First-principles data

crystal	space group	system	method	remark	formation enthalpy [eV/atom]	experiment
RuCu2Al	P-3m1	-	PBEsol	-	0.10	-
Sc3BPb	Pm-3m	-	LDA	-	-0.58	-
Hf2VN3	P-3m1	-	PBEsol	doubtful	-1.68	-
CaZn5	P6/mmm	-	LDA	-	-0.25	formation enthalpy -33 kcal/mol (hexagonal, 298 K)
sodium acid fluoride (NaHF2)	R-3m	-	PBEsol	-	-2.29	formation enthalpy -920.5 kJ/mol (298.15 K, evaluated thermochemical table)
lithium zinc nitride (LiZnN)	F-43m	-	PBEsol	-	-0.36	formation enthalpy -137 kJ/mol (powder, high-temperature oxide melt drop solution calorimetry)
Mg2SiGeO6	R3	-	rSCAN	doubtful: it includes the strain energy of another functional's geometry	-2.71	-
WNb	Pm-3m	-	r²SCAN	-	-0.03	-
CsCl-type cobalt monoaluminide	-	-	PBEsol	-	-0.62	formation enthalpy -113 kJ/mol
CuNiAl2	Fm-3m	-	PBEsol	-	-0.46	-
tantalum(III) nitride (TaN)	P6_3/mmc	-	PBE	-	-1.06	TaN (phase not stated): formation enthalpy -252.3 kJ/mol (298 K)
IrS2	P42/mnm	-	PBEsol	-	-0.27	IrS2 (Pnma): formation enthalpy -133.1 kJ/mol (298.15 K)
SrAg2Si2	I4/mmm	-	r²SCAN	-	-0.31	-
CaCu5	P6/mmm	-	PW91	-	-0.13	-
PdPt3	Pm-3m	-	SevenNet-l3i5 (machine-learned potential)	-	-0.03	-
IrAl3	P6_3/mmc	-	PET-OMat-S (machine-learned potential)	-	-0.68	-
Ti2CuAl	I4/mmm	-	PET-OMat-S (machine-learned potential)	-	-0.24	-
Ti3AlGe	Pm-3m	-	PET-MAD-S 1.6 (machine-learned potential)	-	0.21	-
TaHf2N3	P-6m2	-	PBE	doubtful: it includes the strain energy of another functional's geometry	-1.21	-
WTiC2	P-4m2	-	MACE-MPA-0 (machine-learned potential)	-	-0.08	-
ordered Sc0.5In0.5N	P4/mmm	1/1 superlattice	LDA	-	-1.09	-
Li4I3Cl	Pm-3m	-	PET-OMAD-S (machine-learned potential)	-	-1.42	-
SrGa4	I4/mmm	-	PBEsol	-	-0.45	-
antiperovskite La3InN	-	-	PBEsol	-	-0.93	-
TiNbCP	P4/mmm	-	PBEsol	-	-0.61	-
SrCaGa8	Cmmm	-	PBE+D4	doubtful: it includes the strain energy of another functional's geometry	-0.37	-
AlB2-type titanium diboride	P6/mmm	-	LDA	doubtful: it includes the strain energy of another functional's geometry	-1.18	formation enthalpy -323.9 kJ/mol
NbRhCo2	P4/mmm	-	PBE	doubtful: it includes the strain energy of another functional's geometry	-0.23	-
BaAgTeF	P4/nmm	-	PBEsol	-	-2.00	-
BaSi2	R-3m	-	PBEsol	-	-0.28	BaSi2 (Pnma): formation enthalpy -36.6 kcal/mol, or -0.529 eV/atom (298 K)
CaSn2Sb2	P-3m1	-	PET-OMat-S (machine-learned potential)	-	-0.26	-
ordered Hf0.5Zr0.5C	R-3m	-	r²SCAN	-	-1.10	-